At the r2SCAN meta-GGA level, Ru3Ni2Al5 [P2/m, No. 10] shows an atomic volume of 12.7 Å3/atom. According to rVV10, C10H4N4S4 [P21/c, No. 14] has an atomic volume of 12.7 Å3/atom. Experimentally, it has a volume of 13.06 Å³/atom (291 K, diffraction). According to HISS, ordered NbMo2.5W2.5 [P2/c, No. 13] has an atomic volume of 15.9 Å3/atom. According to PET-OMAD-S (machine-learned potential), Ga4Al2As3P3 [P3m1] has an atomic volume of 21.5 Å3/atom.